DFT results

compound  symmetry  case  theory  result  experiment
Ni6InPb  P4/mmm  -  r2SCAN  formation energy 0.07 eV per atom  -
Sr(N$_3$)$_2$  Fddd, #70  -  HSE06  calculated least direct gap 5.00 eV; density 2.67 g/cm³; energy above competing phases 103 meV/atom  density 2.73 g/cm³
(11$\bar{2}$4)-oriented ZrCuGa surface  P6$_3$/mmc, #194  -  r2SCAN  surface energy 1.72 J/m²  -
Mg3AlN  Pm-3m  (111) surface  r2SCAN  surface energy 0.91 J/m²  -
Ni$_3$PdSi$_4$  P2$_1$/m, #11  -  r2SCAN  volume 12.7 Å³ per atom  -
Al$_2$CS  R$\bar{3}$m, #166  -  r2SCAN  bulk modulus 44 GPa  -
WMn$_3$B$_4$  Pm, #6  -  r2SCAN  density 8.98 g/cm³; energy above competing phases 16 meV/atom; cohesive energy 5.74 eV/atom; states at Fermi level 0.23 per eV per atom  -
BaBS$_3$  P2$_1$/c, #14  -  HSE06  calculated least direct gap 3.78 eV  -
(10$\bar{1}$)-oriented orthorhombic ErNiO$_3$ surface  -  -  r2SCAN  surface energy 1.68 J/m²  -
Ni$_2$Ge$_3$O$_8$  C2/m, #12  -  r2SCAN+U  shear modulus 80 GPa; Young's modulus 207 GPa  -
Zr$_2$ReIn  Fm$\bar{3}$m, #225  -  r2SCAN  volume 19.8 Å³ per atom  -
Ba$_3$CaTa$_2$O$_9$  P$\bar{3}$m1, #164  -  r2SCAN  density 7.21 g/cm³; energy above competing phases -70 meV/atom; cohesive energy 6.66 eV/atom  -
LiGeSbTe$_3$  P3m1, #156  -  G0W0@r2SCAN, before the exciton  calculated band gap by G0W0, before the exciton 1.11 eV  -
Pd$_2$InO$_4$  I4$_1$/a, #88  -  r2SCAN+rVV10  density 8.28 g/cm³; energy above competing phases 17 meV/atom; cohesive energy 4.33 eV/atom; states at Fermi level 0.18 per eV per atom  -
Co3In2O8  C2/m  -  r2SCAN  formation energy -1.47 eV per atom  -
Y$_5$ScN$_6$  C2/m, #12  -  r2SCAN  volume 14.1 Å³ per atom  -
Nb5B6  Cmmm  (101) surface  r2SCAN  surface energy 3.04 J/m²  -
V3C  P6322  -  r2SCAN  formation energy -0.32 eV per atom  -
Ca$_2$AsI  R$\bar{3}$m, #166  -  r2SCAN+rVV10  density 3.85 g/cm³; energy above competing phases -42 meV/atom; cohesive energy 3.89 eV/atom  -
ScI$_3$  R$\bar{3}$, #148  -  r2SCAN+rVV10  bulk modulus 14 GPa  -
(211)-oriented ordered Hf$_{0.5}$Ti$_{0.5}$Ru surface  Fm$\bar{3}$m, #225  -  r2SCAN  work function 3.59 eV  -
3R-CuAlO$_2$  -  -  r2SCAN  shear modulus 89 GPa; Young's modulus 230 GPa  -
Heusler Co$_2$MnGa  -  u: 3.0, double counting: fixed, bands: r2scan, kelvin: 600  r2SCAN+DMFT at 600 K with U = 3 eV and a fixed double counting, paramagnetic  paramagnet's gap by DMFT 0.0 eV; largest instantaneous local moment along one axis by DMFT 3.32 μB  Co2MnGa (Fm-3m): band gap 0 eV (a metal, no gap)
Na4Sr2SiP4  Cc  -  diffusion Monte Carlo on cohesion (with LDA's fixed nodes)  cohesive energy by diffusion Monte Carlo 3.14 eV per atom  -